First-principles data

| Crystal | Space group | System | Method | Remark | Result | experimental value |
|---|---|---|---|---|---|---|
| InAsS3Se | P1 | - | PET-OMat-S (machine-learned potential) | without LO-TO splitting | highest phonon wavenumber at q = 0 (without LO–TO splitting) 383 cm^-1 | - |
| Hf3FeCo2 | P4/mmm | - | MS0 | doubtful: it includes the strain energy of another functional's geometry | formation energy per atom -0.55 eV atom⁻¹ | - |
| FeB | Pnma | up-down-up-down spin configuration | PBEsol+SOC | - | maximum spin magnetic moment on a single atom 0.969 μB; magnitude of the largest atomic orbital magnetic moment 0.026 μB; energy relative to the FM-initialized state 59.21 meV per Fe atom | FeB (Pnma): ordered moment = 1.1 μB (for Fe, 4 K, magnetisation) |
| Dy2CuGa | P4/mmm | under uniaxial strain of -2.25% in the [001] direction, other dimensions fixed | PBEsol+SOC | not the ground state | magnetic moment per atom 2.30 μB/atom | - |
| V5Ta | P-62m | - | PBEsol | - | formation energy per atom 0.30 eV atom⁻¹ | - |
| Ir4Al5Ge | Cmmm | - | PET-OMAD-S (machine-learned potential) | - | formation energy per atom -0.59 eV atom⁻¹ | - |
| Cs2TlCl5 | I4mm | -0.75% uniaxial deformation along [110] | LAK | - | electron effective mass 0.64 m_e | - |
| AgGaTe2 | Amm2 | -2.4% uniaxial deformation along [010] | r2SCAN | - | lattice parameter a 8.971 Å; lattice parameter b 8.621 Å; unit-cell edge length c 12.80 Å; calculated density 5.807 g/cc; mean distance to the closest neighbouring atom 2.658 Å; d_min(Ga–first shell) 2.605 Å | unstrained AgGaTe2 (chalcopyrite, I-42d): density = 6.05 g/cm³ (X-ray) |